Computed values

With r²SCAN, we obtain for Mo6Co5Si7 in Cmcm a shear modulus of 151.3 GPa and a Young's modulus of 383 GPa.
With r²SCAN, we obtain for Sc3Ni20P6 in Fm-3m a shear modulus of 72 GPa and a Young's modulus of 192 GPa.
With r²SCAN, we obtain for ordered W0.5Mo0.5Si2 in P4/mmm a shear modulus of 202.5 GPa and a Young's modulus of 468 GPa.
Calculations on NiN2O2F4 in C2/m with r2SCAN+rVV10 yield a shear modulus of 21 GPa and a Young's modulus of 56 GPa.
With r²SCAN, we obtain for Li3CoFeS4 in P1 a shear modulus of 21 GPa and a Young's modulus of 56 GPa.
Calculations on AlB2-type HfB2 with r²SCAN yield a shear modulus of 252 GPa and a Young's modulus of 570 GPa. As measured, it has a shear modulus of 228 GPa and a Young's modulus of 500 GPa (polycrystal).
Calculations on LiFeAlH6 in R3 with r²SCAN yield a shear modulus of 35 GPa and a Young's modulus of 85 GPa.
With r²SCAN, we obtain for Ti3Mn8Sn5 in Pm-3m a shear modulus of 35 GPa and a Young's modulus of 92 GPa.